titanium niobium nitride Ti3NbN4 (space group P6_3/mmc); isotropic Eliashberg theory in r²SCAN; isotropic Migdal–Eliashberg critical temperature 17.0 K
MnPt5 intermetallic (space group Cmmm); PBEsol; mean spin polarization of the phonon-limited electrical conductivity 33 %; phonon-limited current spin polarization P, maximized over direction 47 %; absolute value of the average spin polarisation of the phonon-limited current 33 %; phonon-limited resistivity along the most conductive direction at 300 K 9.48 μΩ-cm
lanthanum nickel oxide La3NiO (space group Pnma); r2SCAN; bulk modulus K 67 GPa
Hg3As4O8 (space group P2_1/c); r²SCAN+rVV10; shear modulus μ 8 GPa; modulus of elasticity 20 GPa
LiBaIrF6 (space group P-31c); r2SCAN; shear modulus μ 16 GPa; modulus of elasticity 43 GPa
samarium titanium nitride SmTiN2 (space group Pmmn); r2SCAN (remark: 4f moments left out); net magnetization 0.0 μB/atom
MgAl2BiSbTe (space group P3m1); G₀W₀@r²SCAN (with r²SCAN's spin-orbit coupling added); calculated direct QP gap (G₀W₀+SOC) 0.89 eV; calculated offset of the smallest direct gap above the band gap in G0W0 with SOC 0.00 eV
bismuth zinc aluminum selenide BiZnAlSe4 (space group P4/nnc); r²SCAN+rVV10; volume 24 Å³ per atom
orthorhombic magnesium germanium nitride; Boltzmann equation in r²SCAN; proportion of κ_L due to wave-like phonon tunnelling at 300 K (Boltzmann equation, r2SCAN) 0.40 %; ratio of κ_L in the most conductive direction to that in the least conductive at 300 K (Boltzmann transport, r²SCAN) 1.08; lattice thermal conductivity along the least conductive direction at 300 K (BTE, r2SCAN) 62.58 W/(m K); mean phonon Γ/ω at 300 K (r2SCAN BTE) 0.41 %; r2SCAN direction-averaged lattice thermal conductivity κ_L at 300 K 65.0 W/(m K)
brannerite-type MnV2O6 (space group C2/m); PBEsol+U, of the electrons alone, at long wavelengths; index of refraction 2.552; optical birefringence 0.302
lithium gallium tantalum nitride LiGa2TaN4 (space group Pc); r2SCAN; volume 12 Å³ per atom
AgAlTe2 (space group I-42d), temperature: 300; PBEsol; c-axis lattice thermal conductivity at 300 K (BTE, PBEsol) 2.01 W/(m K)
Zn3Ta2N3 (space group R-3m), (0001) surface; r2SCAN; surface energy γ 1.1 J/m2
D8₈ Mn5Si3; r2SCAN; volume 13 Å³ per atom; vs lab value: volume 12.38 Å³/atom (diffraction)
Be2Si5N8 (space group P2_1/m); r2SCAN; shear modulus μ 154 GPa; modulus of elasticity 373 GPa
ScCuGa4 intermetallic (space group I4/mmm), (118) facet; PBEsol; surface energy γ 1.1 J/m2